Computed values

Al2PAs (Cm), neutral As vacancy (site 3 of 3), 48-atom cell; PBEsol (remark: doubtful: the moment doesn't fit the electron count, so bands are partly filled on this k-mesh); net magnetic moment of the simulation cell (spin only): 0.834 μ_B; maximum site-projected spin moment: 0.043 μ_B
ordered Zn0.75Cd0.25O (P-43m); PBE; calculated band gap Eg: 0.31 eV; vs experimental value: Zn0.75Cd0.25O (alloy, P63mc): band gap = 2.46 eV (film, near-band-edge luminescence)
ordered Ta0.4Nb0.6N (P-6m2); r2SCAN; unit-cell parameter a: 2.946 Å; c: 14.40 Å
tetragonal tin monoxide, ultrathin sheet, 2L; LDA; electron affinity: 3.84 eV; vs experimental value: SnO (P4/nmm): electron affinity = 3.8 eV (printed film about 4 nm thick, UPS)
PtNi4 (C2/m); PBEsol; volume: 11.5 Å³ per atom
Sc4ZrTi2O12 (R-3); rigid-ion Morse (force field); volume: 11.4 Å³ per atom
ScPb2TaO6 (Amm2), neutral lead vacancy, 30-atom supercell, referenced to the pure elements; PBEsol; energy of formation: 3.96 eV
ordered In0.5Ga0.5S (R3m); rev-vdW-DF2; average electron effective mass: 0.14 m_0
In2GaSe2S (Cm); PBE+D3(BJ); unit-cell parameter a: 19.81 Å; lattice parameter b: 3.886 Å; c: 9.343 Å; density: 5.051 g cm⁻³; average distance from each atom to its closest neighbor: 2.526 Å; interaxial angle β in the conventional cell: 116.5 °
magnesium tin nitride (R3m), nitrogen-site carbon (next to 3 Mg and 1 Sn), 1 out of 14; PBEsol; net magnetic moment of the simulation cell (spin only): 1.074 μ_B; maximum site-projected spin moment: 0.355 μ_B
ScZnInO4 (R3m), (11-20)-oriented surface, d_slab = 5.1 Å; PBEsol; IP: 5.41 eV
platinum (Fm-3m), (001)-oriented surface, d_slab = 7.8 Å; LDA; average distance from each atom to its closest neighbor: 2.707 Å; slab thickness between the outermost nuclei: 5.693 Å; shortest interatomic distance d_min: 2.707 Å